DFT results

CuGeF₆ (P-1), (001) in-plane biaxial strain of -1.5% by r²SCAN+rVV10 → net magnetization 0.12 μB/atom
L10 FeNi, +3% strain along the [100] axis, no transverse cell relaxation by r²SCAN+SOC → net magnetization 1.79 μB/atom; vs measured: unstrained Fe0.5Ni0.5 (alloy, Fm-3m): saturation moment per atom 1.56 μB (single crystal, 300 K, disordered, volume magnetization)
Ba2LaFeO6 (Fm-3m), on the lattice of Ba2ScFeO6 by DFT-HSE06 → net magnetization 0.30 μB/atom
ReNb₂ZrS₈ (P3m1) by vdW-DF (remark: doubtful: a missing or small moment may come from starting with too little spin, or none) → net magnetization 0.00 μB/atom
GaCo₂Fe (Fm-3m), -1.5% axial strain in the [111] direction by DFT-HSE06 → net magnetization 1.47 μB/atom; vs measured: unstrained GaCo2Fe (Fm-3m): saturation moment per atom 1.3 μB (low temperature compared to Tc, SQUID magnetometry)
EuPdGe3 (I4mm) by PBEsol+U+SOC → net magnetization 1.38 μB/atom
Mn2FeGa (F-43m), -3% biaxial strain in the (001) plane, other dimensions held by DFT-HSE06 → net magnetization 2.80 μB/atom; vs measured: unstrained Mn2FeGa (tetragonal Heusler (D0_22-type), I4/mmm): saturation moment per atom 0.1775 μB (5 K, magnetometry)
SnFe₂Si₃ (I4mm) by LAK → net magnetization 0.39 μB/atom
Co₂Mn (Fd-3m) by r²SCAN+rVV10 → net magnetization 2.46 μB/atom
Co₂Nb (Immm) by PBEsol+SOC → net magnetization 0.50 μB/atom
CoPt8 (I4/mmm), -0.75% biaxial strain in the (001) plane by DFT-HSE06 → net magnetization 0.57 μB/atom
NiMn₂Cr (P4/mmm) by DFT (LDA) (remark: doubtful) → net magnetization 1.14 μB/atom
hexagonal iron germanide (P6/mmm) by r²SCAN-L → net magnetization 0.72 μB/atom; vs measured: FeGe (B20, P213): saturation moment per atom 0.5 μB (bulk, field-saturated helimagnet)
GaMnInF₆ (P312), (0001) plane strained biaxially by +3%, remaining dimensions unchanged by DFT-PBEsol → net magnetization 0.56 μB/atom
FeRbF₆ (R-3m) by B3LYP → net magnetization 0.38 μB/atom
Co₃Fe₂MnSi₆ (C2/m) by DFT-PBEsol → net magnetization 0.12 μB/atom